Calculated properties

Compound & Space group & System & Functional & Remark & Result & expt. \\
\hline
MnFeCo3Ni3 & R-3m & - & PBE & doubtful: it includes the strain energy of another functional's geometry & ΔH$_{f}$ 0.00 eV per atom & - \\
AuCuSn8 & C222 & +0.8% uniaxial strain along [010] & SevenNet-0 (machine-learned potential) & - & strain energy 0.136 meV/atom; uniaxial stress σ (positive in tension) 0.231 GPa & - \\
osbornite (TiN) & - & - & revTPSS & - & ΔH$_{f}$ -1.80 eV per atom & formation enthalpy -337.9 kJ/mol (B1, 298.15 K) \\
Sn$_{2}$SiGeSe$_{8}$ & - & two-dimensional crystal, +4.8% biaxial strain in its plane & PBE & - & strain energy 43.60 meV/atom; mean in-plane stress (σ$_{xx}$ + σ$_{yy}$)/2 (negative in compression) 3.247 N/m & - \\
LaNi2SnGe & I4mm & - & PBE & - & lattice parameter a 4.342 Å; unit-cell parameter c 10.29 Å; theoretical density 7.667 g cm⁻³; mean nearest-neighbor separation 2.585 Å & - \\
orthorhombic Fe$_{2}$V$_{2}$O$_{7}$ & Fdd2, orthorhombic & - & PBE+U & - & ΔH$_{f}$ -2.10 eV per atom & - \\
Al3Co & Pm-3m & - & PET-OMat-S (machine-learned potential) & - & speed of sound (longitudinal, polycrystalline) 7.093 km/s; S-wave velocity of the polycrystalline material 3.806 km/s; Debye temperature Θ$_{D}$ from the average sound velocity 530.4 K & - \\
hexagonal Mg$_{14}$CdSb & P-6m2, hexagonal & - & MACE-MPA-0 (machine-learned potential) & - & cell volume per atom 22.7 Å³/atom & - \\
Cu3Au-type MnPt$_{3}$ & - & at 12 GPa & PBEsol & - & lattice parameter a 3.817 Å; theoretical density 19.12 g cm⁻³; mean nearest-neighbor separation 2.699 Å; shortest bond length from Mn to its first coordination sphere 2.699 Å; longest Mn bond length in the first coordination shell 2.699 Å; relative volume change -4.202 % & MnPt3 (Cu3Au type, Pm-3m) at ambient pressure: a = 3.89 Å (X-ray diffraction) \\
4H-ZnS & - & - & LDA & - & energy relative to the R3m phase 0.02 meV/atom & - \\
rhombohedral GaAl$_{3}$O$_{6}$ & R3, rhombohedral & -1.2% biaxial strain in the (0001) plane & PBE+D3 & doubtful & hole effective mass (harmonic mean over directions) 1.826 mₑ & - \\
hexagonal NbAl$_{5}$ & P6$_{3}$22, hexagonal & -1.6% uniaxial strain along [0001] & PBE & without LO-TO splitting & highest-frequency Γ mode without LO–TO splitting 375 cm^-1 & - \\
monoclinic Fe$_{4}$Ni & C2/m, monoclinic & +3% biaxial strain in the (100) plane & PBE & - & longest Fe bond length in the first coordination shell 2.706 Å & - \\
SiO2 & Fd-3m & -1% biaxial strain in the (110) plane & non-SCC DFTB (tight binding) & - & cell volume per atom 16.0 Å³/atom & unstrained SiO2 (Fd-3m): volume 15.04 Å³/atom (diffraction) \\
rhombohedral Cd$_{5}$Sn & R32, rhombohedral & +2% biaxial strain in the (0001) plane & revPBE & doubtful & strain energy 3.529 meV/atom & - \\
trigonal InGaPAs & P3m1, trigonal & -3% uniaxial strain along [0001] & PET-MAD-S 1.6 (machine-learned potential) & - & strain energy 9.337 meV/atom; uniaxial stress σ (positive in tension) -4.085 GPa & - \\
rock-salt VC & - & - & r2SCAN & - & electronic DOS in a window of about ±0.2 eV centered on the Fermi energy 0.546 states/eV per atom; average band velocity magnitude at E$_{F}$ 4.850 10⁵ m/s & - \\
HgSnAsBi & R3m & at 2 GPa & r2SCAN & - & electronic DOS in a window of about ±0.2 eV centered on the Fermi energy 0.394 states/eV per atom & - \\
monoclinic ScAlO$_{3}$ & Cm, monoclinic & - & SevenNet-l3i5 (machine-learned potential) & - & cell volume per atom 11.0 Å³/atom & ScAlO3 (Pnma): volume 9.30 Å³/atom (283 K, diffraction) \\
WMoCo6 & P-6m2 & - & PBE & - & electronic DOS in a window of about ±0.2 eV centered on the Fermi energy 0.704 states/eV per atom; spin polarization near the Fermi level -14.65 %; largest on-site spin moment 0.386 μ_B & - \\
Al4NPAs2 & Pmm2 & - & PBE+D3(BJ) & - & cell volume per atom 19.9 Å³/atom & - \\
ZrNb2N3 & P-3m1 & - & PBEsol & - & theoretical density 8.107 g cm⁻³; mean nearest-neighbor separation 2.208 Å; lattice parameter a 3.139 Å; unit-cell parameter c 7.656 Å; average nearest-neighbor distance at the 6-coordinate Zr site 2.253 Å & - \\
tetragonal CuFe$_{2}$Co$_{2}$Ni$_{7}$ & P-4m2, tetragonal & - & PBEsol & - & lattice parameter a 3.494 Å; unit-cell parameter c 10.39 Å; theoretical density 9.215 g cm⁻³; mean nearest-neighbor separation 2.433 Å; shortest bond length from Cu to its first coordination sphere 2.470 Å; longest Cu bond length in the first coordination shell 2.486 Å & - \\
trigonal CoCuAl$_{3}$ & P3m1, trigonal & +2% biaxial strain in the (11-20) plane, other dimensions held & CHGNet 0.3.0 (machine-learned potential) & - & strain energy 7.568 meV/atom; avg. in-plane stress (+ = tension) 4.179 GPa & - \\
orthorhombic Ag$_{2}$InAl$_{3}$ & Fmm2, orthorhombic & - & PBEsol & - & electronic DOS in a window of about ±0.2 eV centered on the Fermi energy 0.375 states/eV per atom & - \\
orthorhombic PbHgSSe & Pmm2, orthorhombic & at 3 GPa & PBEsol & - & lattice parameter a 4.082 Å; lattice parameter b 5.606 Å; unit-cell parameter c 4.083 Å; theoretical density 9.220 g cm⁻³; mean nearest-neighbor separation 2.803 Å; shortest bond length from Pb to its first coordination sphere 2.803 Å & - \\
monoclinic Mg$_{3}$Zn$_{3}$SSe$_{5}$ & Cm, monoclinic & +1.5% biaxial strain in the (001) plane & PET-OMAD-S (machine-learned potential) & - & strain energy 3.268 meV/atom; avg. in-plane stress (+ = tension) 1.437 GPa & - \\
ReNa2Se4 & P-62m, no. 189 & - & AM05 & - & electronic DOS in a window of about ±0.4 eV centered on the Fermi energy 0.619 states/eV per atom & - \\
orthorhombic HfNbSi$_{4}$ & Amm2, orthorhombic & - & PBE & doubtful: it includes the strain energy of another functional's geometry & ΔH$_{f}$ -0.46 eV per atom & - \\
CuBeP & P4/nmm & - & PBE & - & min. optical phonon freq. at Γ (imag. as negative) -86.81 cm^-1 & - \\
rhombohedral Mg$_{4}$Cd$_{4}$S$_{5}$Se$_{3}$ & R3m, rhombohedral & - & PBEsol & - & average electron effective mass 0.17 mₑ & - \\
monoclinic Co$_{3}$Ni$_{2}$Si$_{10}$ & C2/m, monoclinic & - & r2SCAN & - & cell volume per atom 12.6 Å³/atom & - \\